DFT results

According to r²SCAN+rVV10, Ti<sub>2</sub>InN [No. 166] has a cell volume per atom of 14.2 A^3/atom.
According to r²SCAN+rVV10, Rh<sub>2</sub>Cu<sub>3</sub> [No. 166] has a cell volume per atom of 12.4 A^3/atom.
According to MACE-MPA-0 (machine-learned potential), Sc<sub>4</sub>AgGa<sub>2</sub>In [No. 166] (at 8 GPa) has a cell volume per atom of 18.5 A^3/atom.
At the PBEsol level, PdFe2B [Cmcm] shows a cell volume per atom of 10.5 A^3/atom.
As measured, CoIn2 (Fddd) has a volume of 18.46 Å³/atom (diffraction). At the PBEsol level, CoIn<sub>2</sub> [No. 70] shows a cell volume per atom of 17.7 A^3/atom.
According to r²SCAN, Pd<sub>2</sub>NiSn [No. 123] has a cell volume per atom of 15.0 A^3/atom.
According to vdW-DF2, NiCl<sub>3</sub> [No. 148] has a cell volume per atom of 23.0 A^3/atom.
At the PET-OMat-S (machine-learned potential) level, CoRu<sub>2</sub>Ni<sub>2</sub> [No. 107] shows a cell volume per atom of 12.0 A^3/atom.
At the LDA level, HfZr<sub>2</sub>PtTe<sub>8</sub> [No. 10] shows a cell volume per atom of 27.3 A^3/atom.
At the PBEsol level, W<sub>3</sub>MoO<sub>12</sub> [No. 107] (at 12 GPa) shows a cell volume per atom of 13.1 A^3/atom.
According to rVV10, SnWS<sub>4</sub> [No. 160] has a cell volume per atom of 20.9 A^3/atom.
According to PET-OMat-S (machine-learned potential), Fe2Ni5Pd5 [Pmmm] (Pmmm order with 67% unlike pairs) has a cell volume per atom of 13.0 A^3/atom.